Calculated properties

At the r²SCAN level, BaKBiTe3 (P21/m) shows an effective mass of electrons of 0.33 m₀.
At the GGA-PBEsol level, tetragonal Au3Se4Ta (#111) shows an atomic volume of 23.4 Å³ per atom.
At the GGA-PBEsol level, orthorhombic AsIn4N2P (#25) shows an atomic volume of 20.5 Å³ per atom.
At the r2SCAN+D3(BJ) level, triclinic C8H8OS2 (#2) (+1.5% isotropic strain within the (001) plane) shows an atomic volume of 10.5 Å³ per atom. Experimentally, unstrained C8H8OS2 (P-1) has a volume of 10.56 Å³/atom (123 K, diffraction).